First-principles data

Calculations on Ti9Au2Si2C4N2 in R-3m with r2SCAN meta-GGA yield a density ρ of 6.80 g/cm³, an E_compound − E_competing phases of 40 meV per atom, an energy of cohesion of 6.23 eV atom⁻¹ and a D(E_F) of 0.36 per eV per atom. With r2SCAN meta-GGA, we obtain for CoNi3Pt8 in P-3m1 a rigidity modulus of 90 GPa and a Young modulus of 239 GPa. Calculations on Ga2Ti5O3 in P3m1 with a learned potential, on a structure that the potential relaxed and DFT didn't yield a MLIP-relaxed volume (no DFT relaxation) of 13.16 A^3/atom, a ΔE_f with both energy and relaxation from an ML potential instead of DFT of -1.647 eV atom⁻¹ and a MLP-predicted formation energy with respect to competing phases for a structure relaxed by the MLP only, without DFT of 227 meV per atom. With r²SCAN+rVV10, we obtain for ScOF in P4/mmm, No. 123 a rigidity modulus of 83 GPa and a Young modulus of 214 GPa. Calculations on Ca2GeO4 in Pnma with an estimate of Ce³⁺'s light (PBEsol ΔSCF and a learned potential's force constants) yield a predicted Stokes shift ΔS of the Ce³⁺ activator of 0.42 eV and an estimated FWHM of each of the two Ce³⁺ emission bands at 300 K of 272 meV. With r2SCAN meta-GGA, we obtain for Mn2AlSi in I4/mmm, No. 139 a highest magnetic moment on any atom of 2.99 μB, a magnetisation μ_0M of 0.00 T, a magnitude of the spin polarisation of the Fermi-level density of states of 0.00 % and a magnetic energy difference ΔE = E_other − E_FM (lowest-energy other order) of -52 meV per magnetic atom. With r2SCAN meta-GGA, we obtain for Ag3O(SO4) in Cc, No. 9 (remark: the magnetic order is undecided) a highest magnetic moment on any atom of 0.33 μB, a magnetisation μ_0M of 0.00 T and a magnetic energy difference ΔE = E_other − E_FM (lowest-energy other order) of 0.0 meV per magnetic atom. Calculations on Gd8MnTa7O32 in C2 with r2SCAN meta-GGA yield a theoretical E_g of 1.0 eV. With r2SCAN meta-GGA, we obtain for Sr6ZrO8 in Fm-3m a density ρ of 4.74 g/cm³, an E_compound − E_competing phases of 19 meV per atom and an energy of cohesion of 5.76 eV atom⁻¹. Calculations on Ti5TaC6 in C2/m with r2SCAN meta-GGA yield a formation enthalpy of -1.0 eV atom⁻¹. Calculations on a neutral tellurium-site vacancy in SrPbTe2 in P-3m1, No. 164 with r²SCAN+rVV10 yield a change in net magnetic moment per vacancy of 0.00 μB. Calculations on Y2ThNi9 in R-3m with r2SCAN meta-GGA yield an incompressibility of 147 GPa. Calculations on Ba3Y2O5 in I4/mmm with r²SCAN+rVV10 (remark: the magnetic order is undecided) yield a highest magnetic moment on any atom of 0.08 μB, a magnetisation μ_0M of 0.09 T and a magnitude of the spin polarisation of the Fermi-level density of states of 53 %. Calculations on WNi13Pd2Al4 in P4/m, No. 83 with r2SCAN meta-GGA yield a formation enthalpy of -0.4 eV atom⁻¹. Calculations on Cu2CdSiS4 in I-42m, No. 121 with HSE06 hybrid DFT yield a volume per atom of 19 A^3/atom. When Cu2CdSiS4 (Pmn21) is measured, the volume is 19.24 Å³/atom (diffraction). Calculations on ordered WTe0.5SeS0.5 in P3m1, No. 156 with r²SCAN+rVV10 yield a volume per atom of 21 A^3/atom.